SnSiO₄ [Cmmm] was studied in r2SCAN, where its formation energy equals -2.27 eV per atom.
Within LDA, K₂CAs₂ [C2/m] (remark: doubtful: it includes the strain energy of another functional's geometry) is found to have a formation energy of 0.11 eV per atom.
Within LDA, a free-standing 2D crystal of Ni₃GeTe₂ is found to have a theoretical band gap of 0.00 eV.
RhIrSi₂ [Pmn2₁] ((2,2) superlattice) was studied in PET-OMat-S (machine-learned potential), where its formation energy equals -0.75 eV per atom.
Bi₂PbSnO₄Cl₂ [Amm2] was studied in r2SCAN, where its mean electron effective mass equals 0.37 electron masses.
LiCoIrSi [F-43m] (1 + 1 superlattice) was studied in HSE06, where its theoretical band gap equals 0.00 eV.
HgBeSiGeAs₄ [I4̄] ((1,1) superlattice) was studied in rSCAN (remark: doubtful: it includes the strain energy of another functional's geometry), where its formation energy equals -0.13 eV per atom.
SnGeO₄ [Cmmm] ((1,1) superlattice) was studied in HSE06, where its shear modulus (Hill average) equals 120.4 GPa, its Young's modulus (Hill average) equals 308.2 GPa, its Poisson's ratio (Hill average) equals 0.280, its longitudinal speed of sound in a polycrystal equals 7.694 km/s, its transverse speed of sound in a polycrystal equals 4.256 km/s and its elastic Debye temperature equals 642.0 K.
Within SevenNet-0+D3(BJ) (machine-learned potential), AuLaO₂ [P2/c] is found to have a volume of 17.9 Å³ per atom.
Ni4InSb [F-43m] was studied in WC (remark: doubtful: the average over energy may be far from the value at the Fermi level itself, and can even change the other way), where its density of states within about 0.4 eV of the Fermi level equals 0.821 states/eV per atom.
cubic Laves phase Os₂La was studied in r2SCAN, where its volume equals 19.2 Å³ per atom. As measured, it has a volume of 19.29 Å³/atom (diffraction).
Within r2SCAN, Pb₄Ca₂Te₃Se₃ [Pmmn] ((2,2) superlattice) is found to have a hole mass (harmonic mean over directions) of 0.206 m_e.
Within HSE06+D3, TiCl₂I₂ [Cmmm] is found to have a density of 3.936 g/cm³, a mean distance to the nearest neighbour of 2.457 Å, a lattice constant a of 8.336 Å, a lattice constant b of 9.674 Å, a lattice constant c of 3.898 Å and a mean distance from Cl to its nearest neighbour of 2.237 Å.
Within rVV10, PtTaSe₃Te [P3m1] is found to have a theoretical band gap of 0.00 eV.
Within PET-OMAD-S (machine-learned potential), AgCdY₂ [Fm3̄m] is found to have a formation energy of -0.35 eV per atom.
Within optB88-vdW, Pd₂Mo [I4/mmm] is found to have a volume of 15.3 Å³ per atom.
Within PBEsol, Nd2MnReGe2 [P-4m2] (1 + 1 superlattice) is found to have a spin polarisation near the Fermi level of 68.32 % and a largest spin moment on one atom of 3.132 μB.
Mg₂SiGeO₆ [C2/m] ((1,1) superlattice) was studied in r2SCAN, where its mean distance from Si to its 6 nearest neighbours equals 1.814 Å and its mean distance from Ge to its 6 nearest neighbours equals 1.896 Å.
Within BEEF-vdW, AlPd₂Ca [Pmmn] is found to have a density of states within about 0.4 eV of the Fermi level of 0.382 states/eV per atom.
MnAl2Ga [P63/mmc] was studied in r2SCAN (remark: doubtful), where its formation energy equals -0.10 eV per atom.
Within RPA@PBEsol, cubic Laves phase Co₂Nb (remark: doubtful: it includes the strain energy of another functional's geometry) is found to have a formation energy of -0.10 eV per atom. Experiment gives it a formation enthalpy of -13.7 kcal/mol (298 K).
Within r2SCAN, Ga₂InCuLa [Imm2] is found to have a volume of 20.7 Å³ per atom.
Within LDA, NbPt [Pmma] is found to have a density of states within about 0.4 eV of the Fermi level of 0.833 states/eV per atom.
Within MACE-MPA-0 (machine-learned potential), B19 TiAu [Pmma] is found to have a formation energy of -0.37 eV per atom.